compound & symmetry & case & method & remark & result & lab value \\
\hline
ordered W$_{0.25}$Mo$_{0.75}$Te$_{2}$ & Pmm2, orthorhombic & - & LDA & doubtful & hole mass (harmonic mean over directions) 1.287 m_e & - \\
LiGaC & F-43m & - & WC & - & hole mass (harmonic mean over directions) 0.259 m_e & - \\
ordered Cd$_{0.5}$Zn$_{0.5}$Se & P$\bar{4}$m2, tetragonal & - & LDA & - & hole mass (harmonic mean over directions) 0.132 m_e & - \\
Mo4S3Se2Te3 & Pm & +1% biaxial strain in the (001) plane & PBE+D3(BJ) & - & hole mass (harmonic mean over directions) 1.158 m_e; energy relative to the unstrained cell 2.283 meV/atom; mean in-plane stress, positive in tension 1.933 GPa & - \\
Be2C & Fm-3m & -2.25% uniaxial strain along [111] & r²SCAN & - & hole mass (harmonic mean over directions) 0.296 m_e; energy relative to the unstrained cell 5.385 meV/atom; uniaxial stress, positive in tension -11.73 GPa & - \\
ZrGe$_{2}$N$_{4}$ & R3m, rhombohedral & +3% uniaxial strain along [0001], other dimensions held & WC & doubtful & hole mass (harmonic mean over directions) 0.288 m_e & - \\
ordered In$_{0.5}$Al$_{0.5}$Sb & P$\bar{4}$m2, tetragonal & - & mBJ & - & hole mass (harmonic mean over directions) 0.162 m_e & - \\
Cs$_{5}$SrCaP$_{3}$ & I$\bar{4}$m2, tetragonal & - & SCAN & - & hole mass (harmonic mean over directions) 0.758 m_e & - \\
ordered Mg$_{0.5}$Zn$_{0.5}$O & P3m1, trigonal & -1% biaxial strain in the (10-10) plane & GLLB-SC & doubtful & hole mass (harmonic mean over directions) 0.992 m_e & - \\
Sc$_{2}$TiGeO$_{7}$ & Cmc2$_{1}$, orthorhombic & - & PBE & doubtful & hole mass (harmonic mean over directions) 6.872 m_e & - \\
ZnSO$_{4}$ & I$\bar{4}$, tetragonal & - & PBE & doubtful & hole mass (harmonic mean over directions) 3.456 m_e & - \\
TiSn$_{4}$S$_{10}$ & P$\bar{3}$m1, trigonal & - & LDA & - & hole mass (harmonic mean over directions) 1.242 m_e & - \\
SnSi$_{11}$ & Cm, monoclinic & - & GFN1-xTB (tight binding) & doubtful: the gap is so narrow that the bands may be inverted & hole mass (harmonic mean over directions) 0.413 m_e & - \\
ramsdellite MnO2 & Pnma & +1.5% biaxial strain in the (001) plane & PBE & - & hole mass (harmonic mean over directions) 1.882 m_e; largest spin moment on one atom 2.621 μB; energy relative to the unstrained cell 4.337 meV/atom; mean in-plane stress, positive in tension 4.670 GPa & unstrained MnO2 (rutile, P42/mnm): ordered moment 2.34 μB (for Mn, neutron scattering) \\
Na3SbS3 & R3c & - & PBEsol & - & hole mass (harmonic mean over directions) 1.136 m_e & - \\
RbBe$_{2}$BO$_{3}$F$_{2}$ & R32, rhombohedral & - & GLLB-SC & - & hole mass (harmonic mean over directions) 2.087 m_e & - \\